DFT results

LuZrPt2Pb in P42/mnm by r2SCAN meta-GGA -> atomic volume 21 Å3/atom
Au2ICl3 in P3112 by r2SCAN meta-GGA -> atomic volume 34 Å3/atom
C2N2S in Cmce by r2SCAN+D4 -> atomic volume 20 Å3/atom; vs experiment: C2N2S (Pbca): volume 18.88 Å³/atom (diffraction)
LiDySe2 in R-3m by r2SCAN+rVV10 -> atomic volume 23 Å3/atom
Rb3Ba in R-3m by r2SCAN meta-GGA -> atomic volume 85 Å3/atom
CuMnF4 in I4/mcm by r2SCAN meta-GGA -> atomic volume 11 Å3/atom
CuCo2S3 in Imm2 by r2SCAN meta-GGA -> atomic volume 17 Å3/atom
CrAu2 in Pnma by r2SCAN meta-GGA -> atomic volume 17 Å3/atom
CsFeCrF6 in Imma by r2SCAN+U -> atomic volume 16 Å3/atom
Na2Pb2O3 in I213 by r2SCAN meta-GGA -> atomic volume 17 Å3/atom
LiZnVO4 in Cmcm by r2SCAN meta-GGA -> atomic volume 11 Å3/atom
Ta9C3H8 in P3m1 by r2SCAN meta-GGA -> atomic volume 10 Å3/atom
SeOCl2 in P21 by r2SCAN+D4 -> atomic volume 26 Å3/atom
BaGa2H2 in P-3m1 by r2SCAN+rVV10 -> atomic volume 17 Å3/atom; vs experiment: volume 17.40 Å³/atom (diffraction)
ordered CdAuI2.5Br0.5 in F222 by DFT (PBE) -> atomic volume 136 Å3/atom
CaTi6O13 in P-1 by r2SCAN meta-GGA -> atomic volume 11 Å3/atom
MoGe2 in Pnma by r2SCAN meta-GGA -> atomic volume 16 Å3/atom; vs experiment: volume 15.65 Å³/atom (diffraction)
BaPtP in P-6m2 by r2SCAN meta-GGA -> atomic volume 24 Å3/atom
Sc2Pt3Sn3 in P63/mcm by r2SCAN meta-GGA -> atomic volume 20 Å3/atom
GaPO4 in Cmcm by DFT (PBE) -> atomic volume 11 Å3/atom; vs experiment: GaPO4 (P3121): volume 12.74 Å³/atom (293 K, diffraction)
Y2Mg4Ga2Si in Pm by r2SCAN meta-GGA -> atomic volume 21 Å3/atom
Cu2ZnGeTe4 in I-42m by HSEsol -> atomic volume 26 Å3/atom
Sc2W3Os in R-3m by r2SCAN meta-GGA -> atomic volume 18 Å3/atom
TaW6Ge in P4/mmm, spin polarization neglected by r2SCAN meta-GGA -> atomic volume 16 Å3/atom